DFT results

Compound  Symmetry  Case  lab value  Theory  Remark  Result
wurtzite ZnTe  P63mc  +1.12% shear strain between [1-100] and [11-20]  -  r2SCAN meta-GGA  -  mean NN distance 2.643 Å; shortest bond length from Te to its first coordination sphere 2.643 Å; largest Te–ligand distance in the first coordination shell 2.651 Å
orthorhombic Hf4PdAg  No. 65  -  -  r2SCAN meta-GGA  -  formation energy from the elements -0.30 eV per atom
Hf2Ti2O  P-3m1  -  -  r2SCAN meta-GGA  -  formation energy from the elements -1.03 eV per atom
tetragonal Ca6Mg2CuAg3  No. 107  -  -  BEEF-vdW  -  average volume per atom 27.8 Å³/atom
orthorhombic Pt2PdAl  No. 69  -  -  GGA-PBEsol  -  electronic density of states near the Fermi level (within about 0.2 eV) 0.526 states/eV per atom; polycrystalline shear modulus in the Voigt-Reuss-Hill approximation 70.70 GPa; Hill-averaged Young's modulus 192.1 GPa; VRH Poisson's ratio 0.359; polycrystalline longitudinal sound velocity 4.618 km s⁻¹; polycrystalline transverse sound velocity 2.168 km s⁻¹
triclinic P2S3  No. 2  -  -  r2SCAN+D3(BJ)  -  directional harmonic mean hole mass ⟨1/mh*⟩⁻¹ 1.098 m0; polycrystalline shear modulus in the Voigt-Reuss-Hill approximation 7.37 GPa; Hill-averaged Young's modulus 19.61 GPa; maximum zone-centre vibrational frequency of the computational cell 492.7 cm⁻¹; VRH Poisson's ratio 0.330
MgCd3Te4  P-4m2  -  -  HSEsol  -  computed band gap Eg 1.76 eV
orthorhombic BaPdPt2O6  No. 65  -  -  r2SCAN meta-GGA  -  electronic density of states near the Fermi level (within about 0.2 eV) 0.192 states/eV per atom
tetragonal AgCuZn2  No. 119  -  -  PET-OMat-S (machine-learned potential)  -  wavenumber of the lowest-lying optical phonon at the Brillouin zone centre (negative if imaginary) 97.35 cm⁻¹
Sc3AlN4  I4/mmm  -0.5% biaxial strain in the (001) plane  -  HSE06 hybrid DFT  -  computed band gap Eg 1.40 eV
TaNb2WO6  R3  -  -  HSE12  doubtful: the cell and its end members may not have kept one structure  alloy formation enthalpy from the R3 parent compounds Nb3WO6 and Ta3WO6 -5.330 meV per atom
orthorhombic W2Co3Al  No. 65  (001) plane strained biaxially by -2.4%  -  r2SCAN+SOC  -  average volume per atom 12.0 Å³/atom
tetragonal BeZnSnPbAs4  No. 82  -  -  DFT-LDA  doubtful: it includes the strain energy of another functional's geometry  formation energy from the elements -0.07 eV per atom
trigonal BaZrP2O8  No. 164  -  -  HSE06 hybrid DFT  -  average volume per atom 15.3 Å³/atom
wakefieldite (YVO4)  -  -  volume = 13.28 Å³/atom (diffraction)  PET-OMat-S (machine-learned potential)  -  average volume per atom 13.8 Å³/atom
rhombohedral SrNiAuCd  No. 160  (11-20) plane strained biaxially by +3%  -  GGA-PBEsol  without LO-TO splitting  highest-frequency Γ mode without LO–TO splitting 204 cm⁻¹
hexagonal CeNiAs  No. 194  -  -  SevenNet-0 (machine-learned potential)  without LO-TO splitting  highest-frequency Γ mode without LO–TO splitting 249 cm⁻¹
Au2In  I4/mmm  -  -  GGA-PBEsol  -  computed band gap Eg 0.00 eV
tetragonal AgCuZnGeS4  No. 82  -  -  DFT-LDA  -  computed lowest direct band-gap energy E_dir 0.315 eV
rhombohedral B4AlN2As3  No. 160  -  -  r2SCAN meta-GGA  -  calculated density 4.598 g/cm^3; mean NN distance 1.807 Å; a 3.216 Å; c-axis lattice parameter 39.07 Å; average distance from the B site to its first coordination shell 1.920 Å
monoclinic TlCl2Br  No. 8  -  -  B1WC  -  computed lowest direct band-gap energy E_dir 3.020 eV
tetragonal RuRh4Ti5  No. 123  -  -  HSE06 hybrid DFT  -  wavenumber of the lowest-lying optical phonon at the Brillouin zone centre (negative if imaginary) 60.53 cm⁻¹
tetragonal La3Al  No. 139  -  -  AM05  -  average volume per atom 28.9 Å³/atom
BaGeAs2O8  C2/m  -  -  GGA-PBEsol  -  static εr 12.2